Calculated properties

compound, space group, theory, remark, volume [Å³/atom], measured
rhombohedral ScIn2LaO6, R3, optB88-vdW, -, 13.8, -
monoclinic BiSbTe3, P2_1/m, CHGNet 0.3.0+D3(BJ) (machine-learned potential), -, 32.6, -
tetragonal CuLiO, I4/mmm, MACE-MPA-0 (machine-learned potential), -, 11.9, volume 11.50 Å³/atom (diffraction)
tetragonal ordered Mg0.8Cd0.2Ag, P4/mmm, PET-OMAD-S (machine-learned potential), -, 17.7, -
rhombohedral BiW3Hf3Sb, R3, PET-OMAD-S (machine-learned potential), -, 18.7, -
InSb-I, -, DFT (r2SCAN), -, 35.3, volume 34.12 Å³/atom (diffraction)
orthorhombic MoWTa, Amm2, DFT (r2SCAN), -, 16.5, -
cubic GaB3As4, P-43m, PET-MAD-S 1.6 (machine-learned potential), -, 15.8, -
In2TeSe, Cm, r2SCAN+D3(BJ), -, 32.9, -
rhombohedral SbGaSe2Te, R3m, PBE+D3(BJ), -, 25.0, -
chalcopyrite GaCuSe2, I-42d, DFT (PBE), -, 22.8, "volume 21.76 Å³/atom (293 K, diffraction)"
trigonal Ga2InSbAs2, P3m1, DFT (PBE), -, 27.8, -
orthorhombic TiSi, Cmmm, DFT (PBEsol), -, 14.1, -
Pd4Pt2Ge3, Amm2, DFT (PBE), -, 15.6, -
As4P3Br3, Cm, PBE+D3(BJ), -, 25.0, -
trigonal Cu6Br2FI3, P31m, DFT (PBEsol), -, 22.5, -
tetragonal PbCdSe2, P4/mmm, optB88-vdW, -, 27.6, -
hexagonal NbCrC2, P-6m2, PET-MAD-S 1.6 (machine-learned potential), -, 10.0, -
inverse Heusler RuMn2Si, -, DFT (PBEsol), doubtful, 11.8, -
hexagonal Au10SrRb, P6/mmm, DFT (r2SCAN), -, 21.6, -
PbSn4Se5, I4/mmm, PET-MAD-S 1.6 (machine-learned potential), -, 27.9, -
monoclinic MgCaO4, P2_1/c, DFT (r2SCAN), -, 11.1, -
AgCoGaO3, Pmn21, DFT (PBE), -, 12.0, -
L10 MnNi, -, MACE-MPA-0 (machine-learned potential), -, 12.6, volume 11.89 Å³/atom (diffraction)